Task: estimate the HISS result for tetragonal LaSbY (P4/nmm, #129).
Answer: calculated band gap 0.0 eV

Task: estimate the HSE06 result for rhombohedral Cd₄S₄TeZn (R3m, #160).
Answer: calculated band gap 0.6 eV

Q: What does HSE06 give for a (110) slab of orthorhombic GaIr₂Ni₅ (Fmmm, #69) (thickness t = 8.3 Å)?
A: The calculated band gap is 0.0 eV.

Q: What does CAM-B3LYP give for monoclinic CdPbS₂Se₂Sn₂ (C2/m, #12)?
A: The calculated band gap is 3.0 eV.

Q: What does HSE06+D3(BJ) give for monoclinic Pt₂SSe₄TaTe (Cm, #8)?
A: The calculated band gap is 0.0 eV.

Task: estimate the PBEsol result for the (110) surface of TiNiZnIn (F-43m) (4.4 Å film).
Answer: calculated band gap 0.0 eV

Q: What does B1WC give for monoclinic Ge₃PbSe₃Te (Cm, #8) (remark: doubtful: the cells may differ in a second way, such as a distortion that only some of them made, so their differences needn't come from the stated change)?
A: The calculated band gap is 0.8 eV.

Task: estimate the HISS result for a (100) slab of tetragonal PTeU (I4/mmm, #139) (thickness t = 4.0 Å).
Answer: calculated band gap 0.0 eV

Task: estimate the PBEsol result for a (110) slab of tetragonal IrMgSc₂ (P4/mmm, #123) (thickness t = 8.8 Å).
Answer: calculated band gap 0.0 eV

Task: estimate the HSE06 result for a (100) slab of tetragonal FeRuTi₆ (I4/mmm, #139) (thickness t = 6.3 Å).
Answer: calculated band gap 0.0 eV

Q: What does HISS+SOC give for the (10-10) surface of CaLa2ZrO6 (R-3) (3.4 Å film)?
A: The calculated band gap is 4.5 eV.

Q: What does PBEsol+SOC give for the (110) surface of RhPtNi2 (P4mm) (3.8 Å film)?
A: The calculated band gap is 0.0 eV.

Q: What does WC give for a (110) slab of tetragonal Mo₂RhV₃ (P4/mmm, #123) (thickness t = 6.4 Å)?
A: The calculated band gap is 0.0 eV.

Task: estimate the MS-PBEl result for tetragonal MoSnW (I4/mmm, #139).
Answer: calculated band gap 0.0 eV

Task: estimate the HSE06 result for LaSc5Zn4 (P4/mmm).
Answer: calculated band gap 0.0 eV

Task: estimate the HSE06 result for a (010) slab of monoclinic Cd₅O₆Zn (C2/m, #12) (thickness t = 4.9 Å).
Answer: calculated band gap 0.0 eV
When Cd5O6Zn (alloy, Fm-3m) is measured, the band gap is 1.09 eV (film, ARPES).